crystal & method & bulk modulus [GPa] & expt. \\
\hline
bismite (Bi$_2$O$_3$) & r²SCAN+rVV10 & 68 & bulk modulus 85.4 GPa (alpha, monoclinic, powder, 300 K, high-pressure synchrotron XRD) \\